First-principles data

Within PET-OMAD-S+D3(BJ) (machine-learned potential), 1T-hafnium disulfide [P3̄m1] is found to have an average lattice thermal conductivity at room temperature of 12.05 W/mK, a lattice contribution to the thermal conductivity normal to the c axis at room temperature of 16.18 W/mK, a lattice thermal conductivity in the c direction at room temperature of 3.779 W/mK and a κl,avg (300 K, no isotope scattering) of 12.15 W/mK.
Within PBEsol+D3, Rb2PbZnF6 [Fm-3m] (on the lattice of Rb2CdZnF6) is found to have a calculated smallest valence-to-conduction band gap at the same k-point of 4.555 eV.
ordered CdS₀.₇₅Se₀.₂₅ [Cm] was studied in Stillinger-Weber (force field), where its average volume per atom equals 25.5 Å³ per atom.
Within DFT (LDA), KNaCu₂Se₂ [P3̄m1] (remark: doubtful: it includes the strain energy of another functional's geometry) is found to have an enthalpy of formation of -0.64 eV/atom.
mercury tungstate [I4₁/a] was studied in DFT (r2SCAN) (remark: without LO-TO splitting), where its maximum zone-center phonon frequency (no LO-TO splitting) equals 900 cm^-1. Measurements on HgWO4 (C2/c) find a highest zone-centre phonon of 924 cm⁻¹ (powder, Raman scattering at ambient pressure).
Mn2PtPd [P4/mmm] was studied in SevenNet-0 (machine-learned potential) (remark: not the ground state), where its c44 equals 74.25 GPa, its Poisson's ratio (Hill) equals 0.408, its vL (polycrystal) equals 4.240 km/s, its polycrystalline transverse sound velocity equals 1.670 km/s and its Debye temperature (elastic) equals 227.4 K.
cubic cadmium selenide [F4̄3m] was studied in DFT (LDA), where its calculated VBM–CBM gap equals 0.41 eV. Experiment gives it a band gap of 1.7 eV (sphalerite, 300 K, direct).
La₂Zn₂PSbO₂ [P4mm] (-1.5% uniaxial strain along [100]) was studied in DFT (r2SCAN), where its total energy per atom referenced to zero strain equals 2.060 meV atom⁻¹ and its σ_uniaxial (tensile > 0) equals -2.240 GPa.
indium monotelluride [C2/m] (on the lattice of InSe) was studied in r²SCAN+D3(BJ), where its calculated smallest valence-to-conduction band gap at the same k-point equals 1.510 eV. In the lab, unstrained InTe (I4/mcm) shows a band gap of 0.22 eV (polycrystal, optical absorption).
Within r²SCAN+SOC, In₂GaAlSbAs₃ [P1] (remark: doubtful: it includes the strain energy of another functional's geometry) is found to have an energy relative to the composition-weighted average of In₂GaAlAs₄ and In₂GaAlSb₄ in their I4̄ forms of 16.70 meV atom⁻¹.
CaYAgSSe₂ [Cmcm] was studied in DFT (r2SCAN), where its enthalpy of formation equals -1.72 eV/atom.
Al₂CN₂O₂ [P6₃/mmc] was studied in DFT (r2SCAN), where its directionally averaged hole effective mass (harmonic mean) equals 1.388 m_e.
La₃Zn₂Ga [P4/mmm] (+0.75% biaxial strain in the (100) plane) was studied in r²SCAN+SOC, where its average volume per atom equals 26.8 Å³ per atom.
Within PET-OMat-S (machine-learned potential), CuAgCdGeS2Te2 [C2] (remark: without LO-TO splitting) is found to have a maximum zone-center phonon frequency (no LO-TO splitting) of 296 cm^-1.
Within MACE-MPA-0 (machine-learned potential), In₂Al₅As₄Bi₃ [R3m] (+0.8% uniaxial strain along [1-100]) is found to have a total energy per atom referenced to zero strain of 0.248 meV atom⁻¹ and a σ_uniaxial (tensile > 0) of 0.346 GPa.
sulvanite Cu3NbTe4 [P-43m] was studied in hybrid DFT (HSE06), where its calculated smallest valence-to-conduction band gap at the same k-point equals 2.037 eV.